{"compound": "orthorhombic VRh intermetallic", "space_group": "No. 65", "measured": "VRh (P4/mmm): volume 13.58 Å³/atom (diffraction)", "method": "r2SCAN meta-GGA", "volume [Å³/atom]": 13}